Relaxed structures from a DFT study of Cu on Sb's site in Sb2Se3 (Pnma)

They can include metastable forms and reference structures, such as a clean host or a free molecule. Learned potentials proposed many of the starting structures, and made any amorphous part.

A periodic cell (CuSb23Se36, charge -2), relaxed in r2SCAN+rVV10 with forces of up to 0.11 eV/Å left:
60
Lattice="0 0 -11.609 0 -11.9659 0 -12.0115 0 0" pbc="T T T"
Sb -4.269 -8.962 -11.167
Se -10.436 -8.839 -11.155
Sb -4.31 -4.968 -11.17
Se -10.458 -1.208 -11.174
Sb -4.268 -0.968 -11.167
Se -10.533 -5.027 -10.928
Cu -10.297 -11.012 -10.267
Se -6.68 -8.968 -10.117
Se -6.67 -4.981 -10.072
Se -6.677 -1.002 -10.124
Sb -11.668 -7.073 -9.655
Sb -11.678 -2.968 -9.659
Se -3.519 -10.957 -9.35
Se -3.497 -6.971 -9.346
Se -3.486 -2.975 -9.348
Se -9.519 -10.98 -8.031
Se -9.538 -7.011 -8.02
Se -9.542 -2.981 -8.042
Sb -5.714 -10.931 -7.793
Sb -5.668 -6.929 -7.784
Sb -5.654 -2.964 -7.781
Se -0.677 -4.982 -7.26
Se -0.685 -9.003 -7.244
Se -0.687 -0.969 -7.245
Se -4.497 -8.945 -6.444
Se -4.485 -4.945 -6.42
Se -4.495 -0.94 -6.434
Sb -10.286 -9.056 -6.282
Sb -10.285 -0.959 -6.298
Sb -10.334 -5.012 -6.195
Sb -1.75 -7.031 -5.397
Sb -1.751 -2.919 -5.376
Sb -1.759 -10.962 -5.322
Se -7.547 -7.024 -5.155
Se -7.543 -3.012 -5.161
Se -7.508 -11 -5.131
Se -11.39 -10.973 -4.271
Se -11.411 -6.974 -4.279
Se -11.413 -3.007 -4.261
Sb -6.33 -8.994 -3.799
Sb -6.418 -5.014 -3.756
Sb -6.323 -1.041 -3.807
Se -2.553 -8.966 -3.536
Se -2.574 -4.975 -3.548
Se -2.546 -0.983 -3.521
Se -8.618 -4.991 -2.253
Se -8.52 -8.988 -2.247
Se -8.519 -0.997 -2.25
Sb -0.429 -4.96 -2.05
Sb -0.392 -8.973 -1.898
Sb -0.367 -0.942 -1.901
Se -5.352 -10.966 -1.477
Se -5.391 -6.962 -1.485
Se -5.389 -3.006 -1.492
Se -1.583 -6.968 -0.588
Se -1.572 -2.954 -0.604
Se -1.49 -10.947 -0.485
Sb -7.771 -10.985 -0.408
Sb -7.819 -7.03 -0.429
Sb -7.815 -2.971 -0.437

A periodic cell (CuSb23Se36), relaxed in r2SCAN+rVV10 with forces of up to 0.12 eV/Å left:
60
Lattice="0 0 -11.609 0 -11.9659 0 -12.0115 0 0" pbc="T T T"
Sb -4.246 -8.92 -11.157
Sb -4.292 -4.943 -11.174
Sb -4.253 -0.962 -11.167
Se -10.399 -8.809 -11.038
Se -10.445 -1.219 -11.025
Se -10.531 -5.015 -10.907
Cu -11.072 -10.996 -10.379
Se -6.636 -8.949 -10.121
Se -6.661 -4.967 -10.087
Se -6.64 -0.976 -10.126
Sb -11.755 -7.023 -9.652
Sb -11.784 -3.021 -9.644
Se -3.456 -10.945 -9.359
Se -3.475 -2.955 -9.356
Se -3.476 -6.958 -9.344
Se -9.77 -10.99 -8.365
Se -9.591 -3.038 -8.058
Se -9.587 -6.992 -8.021
Sb -5.633 -10.92 -7.812
Sb -5.641 -6.922 -7.759
Sb -5.631 -2.947 -7.748
Se -0.794 -9.021 -7.271
Se -0.781 -0.995 -7.265
Se -0.73 -4.991 -7.18
Sb -10.355 -0.963 -6.47
Sb -10.393 -9.051 -6.399
Se -4.482 -8.935 -6.404
Se -4.454 -4.935 -6.4
Se -4.473 -0.929 -6.401
Sb -10.321 -5.026 -6.205
Sb -1.733 -7.065 -5.344
Sb -1.728 -2.943 -5.336
Se -7.599 -10.993 -5.204
Sb -1.774 -10.981 -5.194
Se -7.572 -6.995 -5.181
Se -7.569 -3.007 -5.193
Se -11.32 -7.072 -4.346
Se -11.352 -2.95 -4.291
Se -11.374 -10.987 -4.227
Sb -6.393 -9.003 -3.862
Sb -6.395 -0.999 -3.863
Sb -6.417 -4.993 -3.797
Se -2.499 -5.011 -3.522
Se -2.479 -9.026 -3.388
Se -2.484 -0.947 -3.353
Se -8.546 -8.957 -2.25
Se -8.588 -4.965 -2.234
Se -8.545 -0.991 -2.24
Sb -0.382 -4.998 -1.983
Sb -0.202 -1.067 -1.974
Sb -0.214 -8.929 -1.914
Se -5.366 -10.948 -1.521
Se -5.359 -6.953 -1.496
Se -5.367 -2.982 -1.49
Se -1.535 -6.976 -0.574
Se -1.516 -3.011 -0.604
Sb -7.731 -10.956 -0.46
Sb -7.749 -6.976 -0.44
Sb -7.754 -2.971 -0.426
Se -1.001 -10.986 -0.295

A periodic cell (CuSb23Se36, atomic moments summing to 1.4 μB), relaxed in r2SCAN+rVV10:
60
Lattice="0 0 -11.609 0 -11.9659 0 -12.0115 0 0" pbc="T T T"
Sb -4.24 -8.968 -11.158
Sb -4.29 -4.983 -11.183
Sb -4.247 -0.999 -11.144
Se -10.373 -8.757 -11.045
Se -10.422 -1.204 -11.032
Se -10.526 -4.991 -10.908
Cu -11.071 -10.955 -10.381
Se -6.63 -8.985 -10.12
Se -6.65 -4.997 -10.083
Se -6.641 -1.012 -10.116
Sb -11.764 -6.997 -9.693
Sb -11.778 -2.978 -9.69
Se -3.473 -6.992 -9.354
Se -3.455 -10.978 -9.346
Se -3.467 -2.991 -9.349
Se -9.777 -10.95 -8.296
Se -9.596 -2.993 -8.067
Se -9.586 -6.961 -8.047
Sb -5.642 -10.951 -7.802
Sb -5.639 -6.959 -7.761
Sb -5.634 -2.981 -7.762
Se -0.787 -8.967 -7.233
Se -0.762 -4.964 -7.18
Se -0.784 -0.969 -7.237
Sb -10.343 -0.906 -6.451
Sb -10.36 -9.024 -6.402
Se -4.469 -8.965 -6.408
Se -4.457 -4.968 -6.405
Se -4.475 -0.964 -6.404
Sb -10.358 -4.975 -6.226
Sb -1.748 -7.01 -5.328
Sb -1.748 -2.903 -5.324
Se -7.585 -11.022 -5.199
Sb -1.765 -10.946 -5.226
Se -7.563 -7.03 -5.181
Se -7.564 -3.05 -5.19
Se -11.359 -6.999 -4.294
Se -11.372 -2.959 -4.265
Se -11.371 -10.954 -4.234
Sb -6.38 -9.029 -3.863
Sb -6.384 -1.041 -3.86
Sb -6.405 -5.027 -3.793
Se -2.533 -4.973 -3.49
Se -2.494 -9.008 -3.387
Se -2.494 -0.927 -3.378
Se -8.535 -8.988 -2.25
Se -8.587 -5.008 -2.237
Se -8.537 -1.025 -2.246
Sb -0.378 -4.968 -2.008
Sb -0.229 -1.03 -1.97
Sb -0.242 -8.92 -1.945
Se -5.357 -10.989 -1.515
Se -5.352 -6.992 -1.501
Se -5.368 -3.015 -1.501
Se -1.526 -6.962 -0.585
Se -1.522 -2.967 -0.603
Sb -7.723 -10.996 -0.458
Sb -7.751 -7.026 -0.441
Sb -7.761 -3.006 -0.438
Se -1.028 -10.95 -0.305

A periodic cell (CuSb23Se36, charge +2), relaxed in r2SCAN+rVV10:
60
Lattice="0 0 -11.609 0 -11.9659 0 -12.0115 0 0" pbc="T T T"
Sb -4.177 -8.976 -11.185
Sb -4.281 -4.998 -11.174
Sb -4.232 -1.011 -11.146
Se -10.448 -1.173 -10.98
Se -10.598 -8.76 -10.814
Se -10.61 -4.983 -10.779
Cu -11.367 -10.998 -10.669
Se -6.54 -9.015 -10.12
Se -6.648 -5.001 -10.073
Se -6.611 -1.023 -10.094
Sb -11.84 -2.924 -9.614
Se -3.413 -10.984 -9.36
Se -9.602 -10.263 -9.324
Se -3.453 -6.995 -9.334
Sb -12.004 -6.887 -9.283
Se -3.446 -3.019 -9.339
Se -9.617 -6.948 -8.001
Se -9.597 -2.964 -8.03
Sb -5.575 -10.958 -7.8
Sb -5.599 -2.998 -7.773
Sb -5.617 -6.968 -7.747
Se -0.734 -9.031 -7.328
Se -0.674 -4.945 -7.164
Se -0.713 -0.899 -7.216
Se -4.476 -8.969 -6.367
Se -4.462 -4.987 -6.357
Se -4.463 -0.984 -6.378
Sb -10.198 -4.958 -6.276
Sb -10.429 -8.895 -6.199
Sb -10.421 -1.161 -6.114
Sb -1.78 -6.969 -5.377
Sb -1.821 -11.025 -5.304
Sb -1.804 -2.942 -5.256
Se -7.626 -11.028 -5.215
Se -7.586 -7.025 -5.197
Se -7.566 -3.054 -5.189
Se -11.308 -7.085 -4.391
Se -11.307 -2.944 -4.336
Se -11.447 -10.952 -4.196
Sb -6.443 -9.045 -3.875
Sb -6.412 -1.028 -3.862
Sb -6.417 -5.036 -3.793
Se -2.566 -8.955 -3.473
Se -2.298 -5.003 -3.506
Se -2.5 -0.993 -3.411
Se -8.564 -9.006 -2.208
Sb -0.305 -8.999 -2.219
Se -8.579 -5.025 -2.189
Se -8.536 -1.015 -2.233
Sb -0.22 -1.085 -1.956
Sb -0.2 -5.02 -1.663
Se -5.261 -10.988 -1.534
Se -5.368 -7.005 -1.482
Se -5.36 -3.033 -1.486
Se -1.54 -3.013 -0.58
Se -1.214 -11.01 -0.506
Se -1.439 -7.014 -0.546
Sb -7.617 -11.006 -0.437
Sb -7.738 -7.024 -0.432
Sb -7.736 -3.001 -0.424

A periodic cell (CuSb23Se36, charge -4), relaxed in r2SCAN+rVV10 with forces of up to 0.10 eV/Å left:
60
Lattice="0 0 -11.609 0 -11.9659 0 -12.0115 0 0" pbc="T T T"
Sb -4.327 -9.006 -11.3
Sb -4.314 -0.914 -11.323
Se -10.494 -8.787 -11.07
Sb -4.318 -4.95 -11.116
Se -10.479 -1.284 -11.076
Se -10.561 -5.032 -10.956
Cu -10.044 -11.019 -10.362
Se -6.716 -9.002 -10.152
Se -6.688 -0.948 -10.156
Se -6.688 -4.967 -10.045
Sb -11.794 -6.99 -9.657
Sb -11.814 -3.076 -9.708
Se -3.539 -10.943 -9.436
Se -3.542 -6.983 -9.372
Se -3.529 -2.938 -9.377
Se -9.588 -7.003 -8.06
Se -9.599 -3.027 -8.073
Se -9.463 -10.991 -8.05
Sb -5.659 -10.91 -7.775
Sb -5.694 -6.938 -7.788
Sb -5.686 -2.917 -7.795
Se -0.687 -9.017 -7.248
Se -0.694 -4.986 -7.18
Se -0.691 -0.974 -7.242
Se -4.469 -8.929 -6.451
Se -4.517 -4.92 -6.438
Sb -10.274 -0.986 -6.352
Se -4.454 -0.936 -6.448
Sb -10.268 -9.064 -6.337
Sb -10.318 -5.016 -6.187
Sb -1.735 -7.044 -5.357
Sb -1.739 -2.92 -5.354
Sb -1.744 -10.959 -5.261
Se -7.552 -2.964 -5.15
Se -7.475 -10.982 -5.1
Se -7.537 -7.044 -5.144
Se -11.351 -10.978 -4.267
Se -11.387 -6.996 -4.271
Se -11.389 -3.013 -4.259
Sb -6.469 -5.007 -3.807
Sb -6.297 -9.042 -3.668
Sb -6.318 -0.982 -3.699
Se -2.501 -8.971 -3.504
Se -2.6 -4.981 -3.538
Se -2.484 -0.981 -3.486
Se -8.645 -4.975 -2.251
Se -8.571 -8.995 -2.222
Se -8.569 -0.976 -2.222
Sb -0.433 -4.986 -2.056
Sb -0.237 -0.954 -1.87
Sb -0.278 -8.994 -1.81
Se -5.095 -10.951 -1.691
Se -5.445 -6.953 -1.497
Se -5.419 -2.998 -1.493
Se -1.597 -6.974 -0.594
Se -1.57 -2.978 -0.615
Se -1.343 -10.987 -0.415
Sb -7.873 -7.056 -0.423
Sb -7.86 -2.928 -0.422
Sb -7.933 -10.979 -0.318

A periodic cell (CuSb23Se36, charge -3, atomic moments summing to 0.5 μB), relaxed in r2SCAN+rVV10 with forces of up to 0.13 eV/Å left:
60
Lattice="0 0 -11.609 0 -11.9659 0 -12.0115 0 0" pbc="T T T"
Sb -4.292 -8.976 -11.217
Se -10.453 -8.819 -11.151
Se -10.46 -1.232 -11.156
Sb -4.288 -0.943 -11.234
Sb -4.305 -4.95 -11.15
Se -10.541 -5.029 -10.932
Cu -10.141 -11.011 -10.345
Se -6.711 -8.971 -10.123
Se -6.68 -4.974 -10.066
Se -6.694 -0.98 -10.129
Sb -11.726 -3.013 -9.666
Sb -11.715 -7.044 -9.643
Se -3.527 -10.948 -9.387
Se -3.517 -6.976 -9.359
Se -3.503 -2.955 -9.361
Se -9.498 -10.989 -8.056
Se -9.55 -7.021 -8.037
Se -9.56 -3.003 -8.048
Sb -5.698 -10.918 -7.792
Sb -5.679 -6.928 -7.787
Sb -5.672 -2.942 -7.788
Se -0.682 -9.012 -7.248
Se -0.671 -4.989 -7.241
Se -0.682 -0.973 -7.249
Se -4.489 -8.936 -6.447
Se -4.499 -4.928 -6.422
Se -4.481 -0.934 -6.443
Sb -10.274 -9.067 -6.304
Sb -10.276 -0.976 -6.315
Sb -10.324 -5.02 -6.179
Sb -1.742 -7.035 -5.38
Sb -1.746 -2.92 -5.374
Sb -1.75 -10.962 -5.309
Se -7.551 -2.989 -5.155
Se -7.495 -10.991 -5.118
Se -7.542 -7.037 -5.142
Se -11.376 -10.977 -4.267
Se -11.4 -6.986 -4.272
Se -11.403 -3.017 -4.263
Sb -6.442 -5.009 -3.768
Sb -6.325 -1.019 -3.759
Sb -6.314 -9.009 -3.741
Se -2.534 -8.971 -3.529
Se -2.571 -4.978 -3.541
Se -2.524 -0.984 -3.513
Se -8.547 -8.994 -2.236
Se -8.636 -4.979 -2.249
Se -8.542 -0.981 -2.233
Sb -0.426 -4.977 -2.029
Sb -0.352 -8.992 -1.868
Sb -0.314 -0.948 -1.903
Se -5.293 -10.959 -1.535
Se -5.416 -6.954 -1.49
Se -5.401 -3 -1.49
Se -1.587 -6.98 -0.577
Se -1.565 -2.968 -0.595
Se -1.448 -10.972 -0.471
Sb -7.834 -10.974 -0.363
Sb -7.85 -7.038 -0.425
Sb -7.843 -2.949 -0.422

A periodic cell (CuSb23Se36, charge -1, atomic moments summing to 0.8 μB), relaxed in r2SCAN+rVV10:
60
Lattice="0 0 -11.609 0 -11.9659 0 -12.0115 0 0" pbc="T T T"
Sb -4.242 -8.927 -11.16
Sb -4.296 -4.95 -11.186
Sb -4.246 -0.964 -11.163
Se -10.376 -8.794 -11.059
Se -10.419 -1.244 -11.054
Se -10.518 -5.03 -10.929
Cu -11.068 -10.992 -10.37
Se -6.64 -8.955 -10.124
Se -6.658 -4.968 -10.087
Se -6.642 -0.984 -10.128
Sb -11.725 -7.035 -9.682
Sb -11.741 -3.017 -9.685
Se -3.47 -10.947 -9.351
Se -3.479 -2.959 -9.357
Se -3.479 -6.96 -9.348
Se -9.757 -10.989 -8.31
Se -9.581 -3.029 -8.053
Se -9.579 -6.989 -8.02
Sb -5.655 -10.922 -7.81
Sb -5.648 -6.925 -7.771
Sb -5.641 -2.952 -7.766
Se -0.774 -9.006 -7.248
Se -0.732 -4.991 -7.168
Se -0.768 -0.994 -7.235
Sb -10.353 -9.076 -6.405
Se -4.481 -8.935 -6.422
Se -4.463 -4.936 -6.412
Sb -10.331 -0.952 -6.444
Se -4.479 -0.932 -6.418
Sb -10.332 -5.026 -6.19
Sb -1.742 -7.051 -5.341
Sb -1.738 -2.937 -5.333
Se -7.577 -10.993 -5.193
Sb -1.768 -10.971 -5.213
Se -7.56 -7.003 -5.177
Se -7.559 -3.01 -5.18
Se -11.358 -7.036 -4.309
Se -11.381 -2.975 -4.264
Se -11.381 -10.981 -4.233
Sb -6.368 -8.999 -3.857
Sb -6.369 -1.008 -3.856
Sb -6.41 -5.001 -3.782
Se -2.536 -5 -3.51
Se -2.5 -9.019 -3.395
Se -2.498 -0.946 -3.379
Se -8.528 -8.965 -2.256
Se -8.592 -4.976 -2.243
Se -8.532 -0.991 -2.25
Sb -0.388 -4.988 -2.017
Sb -0.229 -1.033 -1.953
Sb -0.244 -8.936 -1.91
Se -5.36 -10.95 -1.509
Se -5.359 -6.957 -1.496
Se -5.368 -2.987 -1.498
Se -1.537 -6.973 -0.573
Se -1.521 -2.994 -0.603
Sb -7.731 -10.963 -0.451
Sb -7.767 -6.995 -0.44
Sb -7.77 -2.965 -0.431
Se -1.055 -10.971 -0.287

A periodic cell (CuSb23Se36, charge +1, atomic moments summing to 0.7 μB), relaxed in r2SCAN+rVV10 with forces of up to 0.11 eV/Å left:
60
Lattice="0 0 -11.609 0 -11.9659 0 -12.0115 0 0" pbc="T T T"
Sb -4.195 -8.978 -11.163
Sb -4.268 -4.983 -11.152
Sb -4.248 -0.999 -11.155
Se -10.423 -1.261 -11.073
Se -10.572 -5.013 -10.822
Se -10.402 -8.829 -10.747
Cu -11.316 -11.06 -10.644
Se -6.569 -8.991 -10.121
Se -6.63 -1.018 -10.106
Se -6.626 -4.993 -10.044
Sb -11.785 -2.948 -9.662
Sb -11.931 -6.925 -9.461
Se -3.43 -10.977 -9.351
Se -3.449 -6.988 -9.324
Se -3.437 -2.993 -9.334
Se -9.713 -10.317 -9.03
Se -9.613 -6.919 -8.012
Se -9.608 -2.967 -8.004
Sb -5.604 -10.943 -7.801
Sb -5.606 -2.984 -7.785
Sb -5.616 -6.95 -7.745
Se -0.786 -9.008 -7.319
Se -0.697 -4.956 -7.184
Se -0.715 -0.919 -7.191
Se -4.475 -8.968 -6.369
Sb -10.413 -8.928 -6.352
Se -4.459 -4.961 -6.368
Se -4.465 -0.96 -6.397
Sb -10.251 -4.996 -6.253
Sb -10.421 -1.164 -6.086
Sb -1.746 -6.991 -5.413
Sb -1.81 -11.012 -5.286
Sb -1.817 -2.952 -5.29
Se -7.628 -11.019 -5.208
Se -7.578 -7.028 -5.184
Se -7.561 -3.03 -5.177
Se -11.306 -7.111 -4.416
Se -11.339 -2.951 -4.331
Se -11.449 -10.939 -4.167
Sb -6.437 -9.037 -3.861
Sb -6.388 -1.014 -3.859
Sb -6.413 -5.024 -3.777
Se -2.537 -8.956 -3.455
Se -2.353 -5.001 -3.508
Se -2.515 -0.985 -3.423
Se -8.568 -8.983 -2.2
Sb -0.306 -9.011 -2.15
Se -8.589 -5.011 -2.222
Se -8.523 -1.016 -2.227
Sb -0.239 -1.057 -1.96
Sb -0.257 -5.016 -1.76
Se -5.309 -10.979 -1.493
Se -5.332 -6.978 -1.5
Se -5.345 -3.02 -1.5
Se -1.541 -3.023 -0.589
Se -1.216 -10.994 -0.471
Se -1.466 -6.976 -0.529
Sb -7.67 -10.993 -0.42
Sb -7.705 -7.001 -0.444
Sb -7.738 -2.998 -0.443

A periodic cell (CuSb23Se36, charge -2), relaxed in r2SCAN+rVV10 with forces of up to 0.13 eV/Å left:
60
Lattice="0 0 -11.609 0 -11.9659 0 -12.0115 0 0" pbc="T T T"
Sb -4.321 -9.002 -11.261
Sb -4.318 -0.897 -11.274
Sb -4.204 -4.937 -11.03
Se -10.461 -9.029 -10.938
Se -10.494 -5.052 -10.942
Se -10.483 -1.081 -10.923
Se -6.622 -0.928 -10.107
Se -6.598 -8.946 -10.039
Se -6.596 -4.957 -10.033
Sb -11.696 -11.026 -9.625
Sb -11.709 -7.055 -9.639
Sb -11.728 -3.047 -9.626
Se -3.424 -10.95 -9.391
Se -3.372 -6.915 -9.316
Se -3.402 -2.97 -9.308
Se -9.524 -11.002 -8.04
Se -9.542 -7.007 -8.036
Se -9.551 -3.034 -8.044
Sb -5.584 -6.976 -7.871
Sb -5.577 -10.924 -7.837
Sb -5.601 -2.927 -7.822
Se -0.667 -9.002 -7.261
Se -0.669 -1.011 -7.275
Se -0.663 -5.01 -7.245
Se -4.465 -8.952 -6.406
Se -4.478 -0.936 -6.388
Se -4.506 -4.917 -6.347
Sb -10.278 -9.022 -6.241
Sb -10.276 -5.028 -6.218
Sb -10.289 -1.043 -6.243
Sb -1.778 -3.02 -5.36
Sb -1.78 -10.974 -5.328
Sb -1.771 -6.986 -5.346
Se -7.615 -10.976 -5.178
Se -7.582 -6.982 -5.21
Se -7.6 -2.999 -5.184
Se -11.384 -10.995 -4.296
Se -11.383 -7.008 -4.302
Se -11.388 -3.006 -4.302
Sb -6.437 -4.996 -3.843
Sb -6.511 -8.977 -3.749
Sb -6.528 -1.004 -3.735
Se -2.487 -8.975 -3.52
Se -2.498 -4.995 -3.525
Se -2.495 -1.017 -3.525
Se -8.624 -8.978 -2.154
Se -8.557 -4.971 -2.18
Se -8.645 -0.957 -2.137
Sb -0.286 -8.952 -1.981
Sb -0.307 -4.973 -1.977
Sb -0.302 -1 -1.999
Cu -7.444 -10.965 -1.57
Se -5.114 -10.923 -1.503
Se -5.38 -6.977 -1.502
Se -5.384 -2.947 -1.494
Se -1.443 -10.953 -0.613
Se -1.514 -6.961 -0.635
Se -1.524 -2.984 -0.635
Sb -7.743 -7.02 -0.427
Sb -7.725 -2.864 -0.368

A periodic cell (CuSb23Se36), relaxed in r2SCAN+rVV10:
60
Lattice="0 0 -11.609 0 -11.9659 0 -12.0115 0 0" pbc="T T T"
Sb -4.285 -4.877 -11.189
Sb -4.137 -8.865 -11.082
Se -10.402 -8.988 -11.027
Se -10.488 -4.989 -11.013
Se -10.502 -1.033 -11.008
Sb -4.4 -0.909 -11.028
Se -6.636 -4.97 -10.051
Se -6.797 -0.833 -10.073
Se -6.507 -8.893 -9.959
Sb -11.643 -10.963 -9.688
Sb -11.643 -7.021 -9.702
Sb -11.734 -3.001 -9.698
Se -3.459 -10.948 -9.269
Se -3.392 -6.883 -9.296
Se -3.532 -2.824 -9.339
Se -9.518 -10.963 -8.07
Se -9.517 -6.961 -8.069
Se -9.57 -2.988 -8.082
Sb -5.672 -6.893 -7.933
Sb -5.704 -10.987 -7.819
Sb -5.704 -2.944 -7.701
Se -0.675 -8.951 -7.33
Se -0.682 -4.964 -7.287
Se -0.673 -0.963 -7.317
Se -4.505 -8.915 -6.44
Se -4.466 -4.873 -6.44
Se -4.544 -0.923 -6.364
Sb -10.315 -8.973 -6.274
Sb -10.301 -4.973 -6.269
Sb -10.304 -1.008 -6.288
Sb -1.765 -10.951 -5.383
Sb -1.768 -6.947 -5.407
Sb -1.777 -2.97 -5.394
Se -7.605 -10.968 -5.166
Se -7.562 -3.048 -5.195
Se -7.641 -7.034 -5.122
Se -11.389 -10.951 -4.336
Se -11.406 -6.958 -4.34
Se -11.405 -2.965 -4.325
Sb -6.159 -8.994 -4.162
Sb -6.416 -5.034 -3.794
Sb -6.472 -1.031 -3.797
Se -2.517 -8.94 -3.578
Se -2.534 -4.956 -3.584
Se -2.551 -0.951 -3.567
Se -8.655 -1.091 -2.256
Se -8.552 -5.107 -2.228
Sb -0.377 -8.928 -2.013
Sb -0.367 -4.923 -2.031
Sb -0.381 -0.94 -2.017
Se -7.738 -9.616 -1.667
Se -5.538 -10.664 -1.567
Se -5.408 -2.99 -1.484
Se -5.228 -6.923 -1.382
Se -1.574 -2.931 -0.664
Cu -7.437 -11.859 -0.579
Se -1.566 -10.895 -0.648
Se -1.537 -6.92 -0.646
Sb -7.874 -3.062 -0.594
Sb -7.548 -7.186 -0.247

A periodic cell (CuSb23Se36, atomic moments summing to 1.5 μB), relaxed in r2SCAN+rVV10 with forces of up to 0.11 eV/Å left:
60
Lattice="0 0 -11.609 0 -11.9659 0 -12.0115 0 0" pbc="T T T"
Sb -4.214 -8.997 -11.33
Sb -4.241 -0.948 -11.288
Sb -4.284 -4.969 -11.104
Se -10.501 -5.036 -10.961
Se -10.437 -9.001 -10.948
Se -10.455 -1.07 -10.937
Se -6.683 -9.209 -10.419
Se -6.673 -0.789 -10.322
Se -6.649 -4.988 -10.035
Sb -11.636 -11.006 -9.608
Sb -11.688 -7.032 -9.636
Sb -11.705 -3.03 -9.631
Se -3.464 -10.949 -9.427
Se -3.517 -7.028 -9.372
Se -3.526 -2.944 -9.348
Se -9.478 -10.985 -8.029
Se -9.533 -6.992 -8.034
Se -9.539 -3.022 -8.042
Sb -5.589 -10.941 -7.781
Sb -5.66 -6.98 -7.807
Sb -5.695 -2.948 -7.816
Se -0.649 -8.984 -7.265
Se -0.667 -4.992 -7.257
Se -0.65 -1 -7.276
Se -4.583 -4.959 -6.46
Se -4.441 -8.943 -6.411
Se -4.464 -0.962 -6.432
Sb -10.271 -8.996 -6.23
Sb -10.284 -5.01 -6.232
Sb -10.27 -1.031 -6.24
Sb -1.729 -10.962 -5.344
Sb -1.756 -6.973 -5.346
Sb -1.75 -2.984 -5.344
Se -7.533 -10.982 -5.147
Se -7.603 -7.044 -5.096
Se -7.627 -2.931 -5.1
Se -11.359 -10.98 -4.287
Se -11.383 -6.983 -4.302
Se -11.376 -3 -4.307
Sb -6.354 -9.005 -3.774
Sb -6.499 -4.981 -3.751
Sb -6.381 -0.983 -3.758
Se -2.468 -8.974 -3.523
Se -2.535 -4.976 -3.539
Se -2.472 -0.987 -3.521
Se -8.614 -4.968 -2.195
Se -8.388 -9.233 -2.029
Sb -0.286 -8.938 -1.989
Sb -0.359 -4.961 -1.974
Sb -0.292 -0.981 -1.97
Se -8.394 -0.735 -1.978
Se -5.116 -10.974 -1.598
Se -5.376 -6.95 -1.504
Se -5.383 -3.007 -1.477
Se -1.423 -10.933 -0.596
Se -1.529 -6.959 -0.626
Se -1.532 -2.95 -0.617
Cu -7.316 -10.97 -0.53
Sb -7.751 -7.101 -0.415
Sb -7.758 -2.898 -0.389

A periodic cell (CuSb23Se36, charge +2), relaxed in r2SCAN+rVV10:
60
Lattice="0 0 -11.609 0 -11.9659 0 -12.0115 0 0" pbc="T T T"
Sb -4.359 -9.119 -11.153
Sb -4.283 -5.121 -11.233
Se -10.471 -0.96 -11.153
Se -10.519 -8.934 -11.092
Se -10.487 -4.961 -11.058
Sb -4.36 -1.126 -11.124
Cu -7.931 -11.089 -10.354
Se -6.743 -5.084 -10.171
Se -6.695 -9.026 -9.975
Se -6.712 -1.163 -9.976
Sb -11.672 -10.947 -9.736
Sb -11.682 -6.961 -9.683
Sb -11.644 -2.918 -9.737
Se -3.526 -7.002 -9.369
Se -3.54 -3.083 -9.363
Se -3.518 -11.091 -9.327
Se -9.443 -10.937 -8.283
Se -9.497 -6.923 -8.131
Se -9.488 -2.938 -8.149
Sb -5.722 -11.012 -7.892
Sb -5.712 -3.159 -7.821
Sb -5.648 -7.034 -7.723
Se -0.614 -8.938 -7.417
Se -0.613 -4.908 -7.374
Se -0.623 -0.917 -7.42
Se -4.482 -1.1 -6.495
Se -4.492 -9.036 -6.442
Se -4.48 -5.047 -6.364
Sb -10.268 -0.959 -6.37
Sb -10.269 -8.867 -6.334
Sb -10.249 -4.919 -6.325
Sb -1.71 -6.873 -5.459
Sb -1.7 -10.872 -5.409
Sb -1.683 -2.917 -5.444
Se -7.56 -11.193 -5.131
Se -7.569 -7.152 -5.101
Se -7.581 -3.073 -5.049
Se -11.355 -10.905 -4.361
Se -11.315 -6.945 -4.442
Se -11.304 -2.908 -4.412
Sb -6.01 -1.142 -4.242
Sb -6.23 -9.143 -3.991
Sb -6.348 -5.11 -3.748
Se -2.457 -4.913 -3.653
Se -2.518 -8.877 -3.649
Se -2.528 -0.93 -3.649
Se -8.506 -9.177 -2.362
Se -8.557 -5.179 -2.219
Sb -0.399 -8.891 -2.019
Sb -0.349 -4.888 -1.997
Sb -0.412 -0.887 -2.016
Se -5.375 -7.12 -1.469
Se -5.457 -3.067 -1.474
Se -5.479 -11.057 -1.444
Se -7.829 -11.206 -1.164
Se -1.645 -10.857 -0.701
Se -1.579 -6.851 -0.674
Se -1.591 -2.908 -0.69
Sb -7.797 -7.242 -0.486
Sb -7.764 -3.322 -0.312
